{"formula": "Cd3MgSeTe3", "sg": "Pmm2", "xc": "RS-DDH", "calculated minimum vertical band gap [eV]": 1.898}
{"formula": "PtW", "sg": "Pmma, No. 51", "xc": "HSE06", "volume per atom [Å^3/atom]": 15}
{"formula": "ScCaBa2Sb2", "sg": "P-4m2, No. 115", "xc": "WC", "mean density of states in a window of roughly ±0.2 eV centred on EF [states/eV per atom]": 1.586}
{"formula": "LiIBr2", "sg": "P63/mmc", "case": "+2% uniaxial strain along [1-100], other dimensions held", "xc": "PBEsol", "strain energy [meV per atom]": 0.768, "uniaxial stress (tension positive) [GPa]": 0.394}
{"formula": "Sn4NiPd", "sg": "P4/mmm, No. 123", "case": "at 4 gigapascals", "xc": "r²SCAN", "remark": "without LO-TO splitting", "maximum zone-center phonon frequency (no LO-TO splitting) [cm^-1]": 189}
{"formula": "Ag2RuSc3", "sg": "P4/mmm, No. 123", "case": "+2% strain along [001], no Poisson relaxation", "xc": "vdW-DF3-opt2", "mean density of states in a window of roughly ±0.2 eV centred on EF [states/eV per atom]": 0.736, "strain energy [meV per atom]": 2.899, "uniaxial stress (tension positive) [GPa]": 2.368}
{"formula": "Au2ThNa2Se4", "sg": "C2/m, No. 12", "xc": "r2SCAN+SOC", "calculated electronic band gap [eV]": 0.2}
{"formula": "HgAg2SiTe4", "sg": "I-42m, No. 121", "xc": "HSE06", "calculated electronic band gap [eV]": 0.7}
{"formula": "Ag4NaBr5", "sg": "I4/mmm, No. 139", "case": "-0.8% (001) biaxial strain", "xc": "HSE06", "lattice strain Δd/d0 of the (001) planes [%]": 0.850}
{"formula": "KBaSrLa3Ca6", "sg": "I4mm", "xc": "SOGGA", "mean density of states in a window of roughly ±0.4 eV centred on EF [states/eV per atom]": 1.425, "mixing energy relative to Ba2SrLa3Ca6 and K2SrLa3Ca6 in the I4mm structure [meV per atom]": 15.67}
{"formula": "Cu2NiAg", "sg": "Pmm2, No. 25", "xc": "PBEsol", "Poisson's ratio νH in the Hill approximation": 0.371, "isotropic aggregate VP [km s⁻¹]": 4.776, "transverse wave speed cT in a polycrystalline solid [km s⁻¹]": 2.160, "Debye temperature ΘD from the average sound velocity [K]": 313.1}
{"formula": "Ga3Ni2CoZr3", "sg": "P-62m, No. 189", "xc": "HSE06", "ΔHf [eV/atom]": -0.6}
{"formula": "HfGe2", "sg": "Fddd, No. 70", "xc": "HSE06", "ΔHf [eV/atom]": -0.5}
{"formula": "ZnCu2SiO4", "sg": "C2/m, No. 12", "xc": "r²SCAN", "effective mass of electrons [m_0]": 0.54}
{"formula": "ZnPt2ScSr", "sg": "I-4m2, No. 119", "xc": "r²SCAN", "electron-phonon resistivity at 300 K [μΩ·cm]": 19}
{"formula": "SnBaO3", "sg": "R-3c, No. 167", "case": "in the PbSnO3 lattice", "xc": "r²SCAN", "static dielectric constant κ": 16, "expt.": "unstrained SnBaO3 (perovskite, Pm-3m): static permittivity 18 (298 K)"}
{"formula": "Zr2CrMn2Fe", "sg": "C2/m", "xc": "LDA", "remark": "doubtful: it includes the strain energy of another functional's geometry", "ΔHf [eV/atom]": 0.0}
{"formula": "GaLuK2O4", "sg": "P2/m, No. 10", "xc": "r²SCAN", "effective mass of electrons [m_0]": 0.35}
{"formula": "Pt3Pd3Ag3InGa2", "sg": "Cmm2", "xc": "PBEsol", "incompressibility [GPa]": 168}
{"formula": "InLiAs", "sg": "P-3m1, No. 164", "xc": "r²SCAN", "remark": "doubtful: the gap is so narrow that the bands may be inverted", "directional harmonic mean hole mass ⟨1/mh*⟩⁻¹ [m_0]": 0.086}
{"formula": "Zn4Se2STe", "sg": "Pm", "xc": "LDA", "incompressibility [GPa]": 26}
{"formula": "Al4GaInP2As4", "sg": "Cm, No. 8", "case": "+2% (100) biaxial strain", "xc": "r²SCAN", "lowest zone-center optical phonon frequency (negative if imaginary) [cm^-1]": 72.54, "direction-averaged optical dielectric constant": 8.950, "zero-frequency electronic refractive index (directional average)": 2.992}
{"formula": "SnZnF6", "sg": "P312, No. 149", "xc": "PET-MAD-S 1.6 (machine-learned potential)", "volume per atom [Å^3/atom]": 13, "expt.": "SnZnF6 (R-3): volume 13.55 Å³/atom (diffraction)"}
{"formula": "Ga2PdCaGe", "sg": "I4mm, No. 107", "xc": "optB88-vdW", "remark": "without LO-TO splitting", "maximum zone-center phonon frequency (no LO-TO splitting) [cm^-1]": 211}